Calculated properties

Formula	Space group	Case	observed	Method	Remark	Result
rock-salt potassium chloride	-	-	static permittivity 4.7 (sylvite)	B3LYP	-	static dielectric constant 5
hexagonal nickel(II) sulfide	-	-	-	PBE+D3	D3 may have made this false	polycrystalline shear modulus G 21.4 GPa; polycrystalline Young's modulus E 61.3 GPa; orientation-averaged Poisson's ratio 0.430; C11 193 GPa; C12 146 GPa; C13 106 GPa
titanium silicon carbide MAX phase	-	-	bulk modulus 187 GPa (polycrystal)	PBEsol	-	bulk modulus B 197 GPa
Pr<sub>2</sub>Te<sub>4</sub>O<sub>11</sub>	C2/c, no. 15	using the r²SCAN-relaxed structure	-	G0W0@r2SCAN	4f levels left out	computed energy gap 5.4 eV